DFT results

Formula; Symmetry; System; Functional; Remark; Calculated band gap [eV]; observed
NbW2S6; Cm; sheet, 2 layers; r2SCAN+rVV10; -; 0.0; -
vacancy-ordered double perovskite SnCs2Cl6; Fm-3m, cubic; -; HSE06@PBE; -; 4.0; band gap 3.9 eV (vacancy-ordered double perovskite)
AlCo8Nb3; C2/m, monoclinic; -; RPBE; -; 0.0; -
rutile HfO2; P42/mnm, tetragonal; (001) face, 8.1 Å film; HSE06@PBE; -; 4.8; bulk HfO2 (phase not stated): band gap 5.68 eV (approximate value)
V2Cd2O7; C2/m, monoclinic; (110) face, 11.1 Å film; PBE0; -; 4.9; -
B5N2P3; Imm2, orthorhombic; (010) face, 22.2 Å film; DFT-PBE; -; 0.0; -
ordered AlP0.875Sb0.125; Cm, monoclinic; -; HSE06@PBE; -; 1.5; -
rutile TiO2; P42/mnm, tetragonal; (101) face, 7.4 Å film; DFT (LDA); -; 1.8; bulk TiO2 (rutile, P42/mnm): band gap 3.0 eV
orthorhombic MgSiN2; Pna21; -; hybrid DFT (HSE06); -; 5.4; band gap 5.6 eV (X-ray emission and absorption)
MgCdTe2; I-42d; (110) surface, 4.6 Å film; HSE06@PBE; -; 3.1; -
Ba6N2BiAs; Fm-3m, cubic; -; rSCAN; doubtful: the gap is so narrow that the bands may be crossed or inverted; 0.1; -
InPd2Lu2; -; slab cut parallel to the (100) plane, about 8 Å thick (on the ordered crystal's own axes), with La for the outermost Lu; DFT-PBEsol; -; 0.0; -
TlAgTe; Pnma, orthorhombic; -; DFT (LDA); -; 0.5; -
Ga3In3Se5Te; Cm, monoclinic; -; PBE0@PBE; -; 1.8; -
CdTe; -; slab cut parallel to the (10-10) plane, about 12 Å thick; DFT-PBEsol; -; 1.2; -
ordered Mg0.2Zn0.8S0.2Se0.8; R3m, rhombohedral; (11-20) face, 6.0 Å film; hybrid DFT (HSE06); -; 3.1; -
ordered Ga0.5Al0.5N; P3m1, trigonal; (11-20) face, 9.4 Å film; HSE06@PBE; -; 3.6; -
ordered Sn0.75Ge0.25; P3m1, trigonal; (11-20) face, 9.1 Å film, hydrogen-capped; DFT-PBE; -; 0.6; -
CdCl2; R-3m, rhombohedral; nanosheet, 4 layers; PBE+D4; -; 3.5; bulk CdCl2 (R-3m): band gap 6.4 eV (single crystal, near-normal-incidence reflectance)
MgCuAl2; Cmcm; (001) surface, 14.1 Å film; rev-vdW-DF2; -; 0.0; -
wurtzite BP; -; (10-10) face, 5.5 Å film; HSE06@PBE; -; 1.7; bulk BP (zinc blende, F-43m): band gap 2.0 eV
ZnO; -; slab cut parallel to the (10-10) plane, about 14 Å thick, with Ni for the outermost Zn; DFT-PBE; doubtful: the gap is so narrow that the bands may be crossed or inverted; 0.1; -
WSiC2; P63mc, hexagonal; (11-20) face, 7.7 Å film; r2SCAN+SOC; -; 0.0; -
ordered MgSn0.5Si0.5O3; R3, rhombohedral; -; GW (G0W0@PBE); -; 5.5; -